Q: What does PBEsol give for T2-MgAl2C2?
A: The VRH shear modulus G is 94.88 GPa, the modulus of elasticity (Hill average) is 231.7 GPa, the single-crystal elastic constant C11 is 337.9 GPa, the single-crystal elastic constant C12 is 90.11 GPa and the single-crystal elastic constant C13 is 48.44 GPa.

In experiments on NbP (tetragonal non-centrosymmetric, I41md) at ambient pressure, the C44 is 109 GPa (single crystal, 77 K, ultrasound pulse-echo).
Q: What does PBEsol give for niobium phosphide in I4_1md (6 GPa)?
A: The single-crystal elastic constant C44 is 115.0 GPa, the Poisson's ratio from the Hill-averaged bulk and shear moduli is 0.275, the longitudinal sound speed in the polycrystalline material is 7.552 km/s, the polycrystalline shear wave velocity is 4.206 km/s and the Debye temperature from elastic wave velocities is 564.1 K.

Q: What does PBEsol give for LaYO3 in P3m1 (at 1.5 GPa) (remark: without LO-TO splitting)?
A: The maximum zone-center phonon frequency (no LO-TO splitting) is 497 1/cm.

Q: What does optB88-vdW give for La4PTe3 in Pm-3m (remark: doubtful)?
A: The alloy formation enthalpy from the Fm-3m parent compounds LaTe and LaP is 47.42 meV/atom.